DFT results

BaRhAl6 [#123] was studied in PET-OMAD-S (machine-learned potential), where its Hill shear modulus equals 38.95 GPa, its modulus of elasticity (Hill average) equals 98.57 GPa, its single-crystal elastic constant C11 equals 125.7 GPa, its single-crystal elastic constant C12 equals 35.92 GPa, its single-crystal elastic constant C13 equals 49.20 GPa and its single-crystal elastic constant C33 equals 109.8 GPa. Within HISS, ZrTiMoN3 [#149] is found to have an atomic volume of 10.4 Å³/atom. LaFBr2 [P63/mmc] was studied in PBEsol+D3 (remark: without LO-TO splitting), where its highest Γ-point phonon frequency equals 317 cm^-1. Within r2SCAN+rVV10, TaCu5 [#65] is found to have an enthalpy of formation of 0.17 eV per atom. Within HSE06+D3(BJ), InGeS3 [#12] (biaxial ε∥ = -1%, (001) plane) is found to have a computed energy gap of 1.64 eV. Within HSEsol, Al7P2As3Sb2 [R3m] is found to have a computed energy gap of 0.95 eV. Within SevenNet-l3i5 (machine-learned potential), Au6Ag [P4/mmm] is found to have a min. optical phonon freq. at Γ (imag. as negative) of 41.62 cm^-1. Within DFT-LDA, Ti2PSe2 [#12] is found to have a computed energy gap of 0.00 eV. Within LAK, AgB [#164] is found to have a density of states within about 0.2 eV of the Fermi energy of 0.317 states/eV per atom and a ⟨vF⟩ of 8.797 10⁵ m/s. Within DFT (r2SCAN), MgCd3S3Se [#156] (under biaxial strain of +2.4% in the (0001) plane, other dimensions fixed) (remark: without LO-TO splitting) is found to have a highest Γ-point phonon frequency of 308 cm^-1. Sr2CdO3 [#44] was studied in DFT (r2SCAN), where its enthalpy of formation equals -2.38 eV per atom. CaSc2Se4 [#97] was studied in DFT (PBEsol), where its hole effective mass (harmonic mean over directions) equals 0.875 m₀. In4BAs4Sb [#160] was studied in DFT (PBEsol), where its density of states within about 0.2 eV of the Fermi energy equals 0.080 states/eV per atom, its Hill shear modulus equals 21.81 GPa, its modulus of elasticity (Hill average) equals 57.98 GPa, its single-crystal elastic constant C11 equals 79.03 GPa, its single-crystal elastic constant C12 equals 45.21 GPa and its single-crystal elastic constant C13 equals 36.17 GPa. Within DFT (r2SCAN), NbAs2 [#12] (biaxial ε∥ = -3%, (100) plane) is found to have an energy difference ΔE with respect to the unstrained lattice of 28.63 meV per atom and an average in-plane normal stress (+ tensile, − compressive) of -8.740 GPa. Within EAM (force field), hexagonal close-packed Al (remark: without LO-TO splitting) is found to have a highest Γ-point phonon frequency of 290 cm^-1. Be2Zn3S4Te [#160] was studied in DFT (r2SCAN), where its ρ_calc equals 4.078 g cm⁻³, its ⟨dNN⟩ equals 2.269 Å, its lattice constant a equals 3.779 Å, its lattice constant c equals 46.42 Å and its average distance from the Be site to its first coordination shell equals 2.284 Å. MnCo3Ga4 [#123] (+2% axial strain in the [001] direction) was studied in HISS, where its net magnetization equals 0.96 μ_B/atom. Zr2CAs [#194] was studied in rev-vdW-DF2, where its enthalpy of formation equals -1.08 eV per atom. Be4Te3Se [Amm2] (+2% biaxial strain in the (010) plane) was studied in DFT (r2SCAN), where its computed lowest direct bandgap equals 2.096 eV. LaYNi2 [#6] was studied in DFT-LDA, where its density of states within about 0.4 eV of the Fermi energy equals 0.791 states/eV per atom. orthorhombic WP2 (biaxial ε∥ = -2%, (001) plane) was studied in PET-OMAD-S (machine-learned potential), where its atomic volume equals 14.2 Å³/atom. In experiments on unstrained WP2 (Cmc21), the volume is 14.64 Å³/atom (diffraction). Within DFT (r2SCAN), Ba2Zn2GePb [#38] (remark: doubtful: the k-mesh, or the interpolation on it, may be too coarse) is found to have a lattice constant a of 9.903 Å. Ga3AlP2Sb2 [#156] (+1% axial strain in the [11-20] direction) was studied in DFT (PBEsol) (remark: without LO-TO splitting), where its highest Γ-point phonon frequency equals 416 cm^-1. B1 MgSe (biaxial ε∥ = +4.5%, (110) plane) was studied in DFT (r2SCAN), where its ρ_calc equals 3.932 g cm⁻³, its ⟨dNN⟩ equals 2.767 Å, its distance from magnesium to the closest atom in its first coordination shell equals 2.767 Å, its first-shell Mg bond distance (max.) equals 2.855 Å and its εzz (z normal to the (110) plane) equals -2.045 %. Experimentally, unstrained MgSe (rock salt, Fm-3m) has a density of 4.21 g/cm³. Hg4SSe3 [#6] was studied in DFT (r2SCAN), where its atomic volume equals 28.7 Å³/atom. SrCaAsBr [#160] was studied in DFT (PBEsol), where its low-frequency dielectric constant equals 13.4. Within DFT (r2SCAN), WNbC2 [Pmm2] (on the lattice of WMoC2) is found to have a density of states within about 0.2 eV of the Fermi energy of 0.565 states/eV per atom and a ⟨vF⟩ of 4.012 10⁵ m/s. Ta3WNi2 [#42] was studied in MACE-MPA-0 (machine-learned potential), where its atomic volume equals 15.2 Å³/atom. Ba4Hf3O10 [I4/mmm] (+0.75% shear strain between [100] and [001]) was studied in hybrid DFT (HSE06), where its min. optical phonon freq. at Γ (imag. as negative) equals 52.26 cm^-1. Within PBEsol+SOC, HfZrPd2 [#47] (at the lattice parameters of HfZrAu2) is found to have a density of states within about 0.2 eV of the Fermi energy of 1.012 states/eV per atom and a ⟨vF⟩ of 4.210 10⁵ m/s. cotunnite-type SrH2 was studied in DFT (PBEsol) (remark: without LO-TO splitting), where its highest Γ-point phonon frequency equals 1059 cm^-1. Within PET-MAD-S 1.6 (machine-learned potential), TaWInC [#187] is found to have a Hill shear modulus of 86.82 GPa, a modulus of elasticity (Hill average) of 220.2 GPa, a single-crystal elastic constant C11 of 256.1 GPa, a single-crystal elastic constant C12 of 82.78 GPa, a single-crystal elastic constant C13 of 115.5 GPa and a single-crystal elastic constant C33 of 294.0 GPa.